DFT results

* Ba1 Si6 in #63: r²SCAN+D3(BJ) (remark: doubtful: it includes the strain energy of another functional's geometry) ΔH_f -0.10 eV/atom
* Sb2 Te3 in #166, +1.5% [11-20] uniaxial strain: PBE+D3(BJ) ΔE vs. the undeformed cell 1.094 meV atom⁻¹, applied uniaxial stress (σ > 0 for tension) 0.747 GPa
* Fe2 Mn1 Ni9 in #65, -1.5% equibiaxial strain in (100): PET-OMat-S (machine-learned potential) volume 10.9 Å3/atom
* Fe2 Mn1 Ni5 Pt4 in #99, +3% [001] uniaxial strain: DFT (PBE) magnetic moment 1.17 μB per atom
* TiRuO4 in Pmn21, -1.5% uniaxial strain along [001]: DFT (PBEsol) calculated bandgap 0.00 eV
* Cd1 Pd2 Ti1 in #123: MACE-MPA-0 (machine-learned potential) elastic constant C44 54.12 GPa, VRH Poisson's ratio 0.360
* Mo1 O8 V3 in #8, pressure: 9 GPa: vdW-DF-C09 volume 10.8 Å3/atom
* Al2 As2 In1 Sb1 in #8: LAK m_e* 0.10 m_0
* O3-NaCoO2 in #166: DFT (PBEsol) (remark: doubtful) static k value 11.0
* O2 Ti1 in #154, +1.5% biaxial (0001) strain at constant perpendicular cell length: DFT-LDA hole effective mass (harmonic mean over directions) 2.027 m_0; vs measured: unstrained O2 Ti1 (anatase, I41/amd): hole mass 0.8 m_e (298 K)
* Br2 F1 Na1 in #123: DFT-LDA volume 21.8 Å3/atom
* Al1 O6 Y3 in #146: DFT (PBE) (remark: doubtful) hole effective mass (harmonic mean over directions) 2.182 m_0
* Hf2 N2 S1 in #194: r²SCAN+rVV10 m_e* 0.44 m_0
* alpha-Si3N4 in #159: DFT (PBEsol) unit cell dimension a 7.795 Å, cell length c 5.650 Å, density ρ 3.134 g/cm³, mean nearest-neighbor separation 1.737 Å, smallest separation between any silicon atom and another atom 1.731 Å; vs measured: a = 7.752, c = 5.619 Å, density 3.19 g/cm³ (α, powder, X-ray density, X-ray diffraction)
* Hg2 Mg1 Se1 Te2 in #44: DFT (PBEsol) density ρ 6.600 g/cm³, mean nearest-neighbor separation 2.713 Å, unit cell dimension a 4.516 Å, cell length b 4.521 Å, cell length c 18.72 Å, average nearest-neighbor distance at the 4-coordinate Mg site 2.688 Å
* Ba1 F4 Sr1 in #74: DFT (PBE) volume 18.6 Å3/atom